Formula & Symmetry & System & Theory & Remark & Result & experimental value \\
\hline
body-centered cubic Na & - & - & PBEsol & - & mean density of states in a window of roughly ±0.2 eV centred on E$_{F}$ 0.462 states/eV per atom; mean Fermi speed 10.58 10⁵ m/s; direction-averaged Drude plasma frequency 6.025 eV; ρ × λ (directional average) 14.01 10⁻¹⁶ Ω m² & plasma energy = 5.7 eV (Drude fit to optical data) \\
HfSnS$_{4}$ & Cmmm, orthorhombic & - & PBE & - & mean density of states in a window of roughly ±0.2 eV centred on E$_{F}$ 0.105 states/eV per atom & - \\
Cu3Au-type PtNi$_{3}$ & - & - & r2SCAN & - & mean density of states in a window of roughly ±0.2 eV centred on E$_{F}$ 1.190 states/eV per atom; mean Fermi speed 3.065 10⁵ m/s; electron spin polarization in an energy window around E$_{F}$ -74.84 %; highest spin moment of any atom 0.914 Bohr magnetons & - \\
Mn$_{3}$Pt & Pm$\bar{3}$m, cubic & - & LDA (VWN) & not the ground state & mean density of states in a window of roughly ±0.2 eV centred on E$_{F}$ 1.418 states/eV per atom; mean Fermi speed 3.065 10⁵ m/s; electron spin polarization in an energy window around E$_{F}$ 11.59 %; highest spin moment of any atom 0.393 Bohr magnetons & ordered moment = 3 μB (for Mn, give or take 0.3, at 77 K, by neutron diffraction, on a powder) \\
hcp Cu & P6$_{3}$/mmc, hexagonal & -2.4% biaxial strain parallel to (11$\bar{2}$0) & PBEsol & - & mean density of states in a window of roughly ±0.2 eV centred on E$_{F}$ 0.314 states/eV per atom; mean Fermi speed 9.716 10⁵ m/s; mean in-plane stress (negative in compression) -5.960 GPa & - \\
LaB6 & Pm-3m & - & LDA & - & mean density of states in a window of roughly ±0.2 eV centred on E$_{F}$ 0.129 states/eV per atom; arithmetic mean of the Voigt and Reuss shear moduli 143.9 GPa; Hill Young's modulus E$_{H}$ 344.7 GPa; elastic stiffness c11 513.2 GPa; elastic stiffness c12 28.70 GPa; elastic stiffness c44 100.1 GPa & Young's modulus = 400 GPa, C11 = 453 GPa, C12 = 18 GPa (single crystal, 200 K, ultrasonic), C44 = 84 GPa (single crystal, 200 K, ultrasonic) \\
Pt$_{3}$Cu & Pmmm, orthorhombic & pressurized to 7.5 GPa & PBE & - & mean density of states in a window of roughly ±0.2 eV centred on E$_{F}$ 1.347 states/eV per atom & - \\
Ru$_{3}$Pt & P$\bar{6}$m2, hexagonal & -1.5% biaxial strain parallel to (0001) & revPBE & - & mean density of states in a window of roughly ±0.2 eV centred on E$_{F}$ 1.032 states/eV per atom & - \\
D022 TaAl3 & I4/mmm & +2% uniaxial strain along [001], other dimensions held & PBE & - & mean density of states in a window of roughly ±0.2 eV centred on E$_{F}$ 0.176 states/eV per atom; mean Fermi speed 3.504 10⁵ m/s; strain energy 5.221 meV per atom; uniaxial stress (tension positive) 5.228 GPa & - \\
AuNiPdSn & P3m1, trigonal & - & PBE & - & mean density of states in a window of roughly ±0.2 eV centred on E$_{F}$ 0.527 states/eV per atom; mean Fermi speed 4.681 10⁵ m/s & - \\
ordered Si$_{2.5}$Ge$_{0.5}$C$_{2}$ & R3m, rhombohedral & - & GFN1-xTB (tight binding) & - & mean density of states in a window of roughly ±0.2 eV centred on E$_{F}$ 0.176 states/eV per atom & - \\
CoPd$_{3}$ & P6$_{3}$/mmc, hexagonal & pressurized to 4 GPa & r2SCAN & - & mean density of states in a window of roughly ±0.2 eV centred on E$_{F}$ 1.027 states/eV per atom; electron spin polarization in an energy window around E$_{F}$ -74.37 %; highest spin moment of any atom 2.264 Bohr magnetons & CoPd3 (phase not stated) at ambient pressure: ordered moment = 1.92 μB (for Co, neutron diffraction) \\
Pt3RuGeSi3 & Pm & at 16 GPa & PBEsol & - & mean density of states in a window of roughly ±0.2 eV centred on E$_{F}$ 0.215 states/eV per atom & - \\
Cd$_{2}$AsCl & R$\bar{3}$m, rhombohedral & pressurized to 2 GPa & r2SCAN & - & mean density of states in a window of roughly ±0.2 eV centred on E$_{F}$ 0.178 states/eV per atom; mean Fermi speed 5.411 10⁵ m/s & - \\
C49-TiSi$_{2}$ & - & +1.5% biaxial strain parallel to (001) & PBE & doubtful: the average over energy may be far from the value at the Fermi level itself, and can even change the other way & mean density of states in a window of roughly ±0.2 eV centred on E$_{F}$ 0.272 states/eV per atom & - \\
MnFePd$_{3}$Pt$_{3}$ & Amm2, orthorhombic & lattice fixed to that of MnFePd$_{3}$Ni$_{3}$ & PBEsol & - & mean density of states in a window of roughly ±0.2 eV centred on E$_{F}$ 0.727 states/eV per atom; electron spin polarization in an energy window around E$_{F}$ -3.62 %; highest spin moment of any atom 3.483 Bohr magnetons & - \\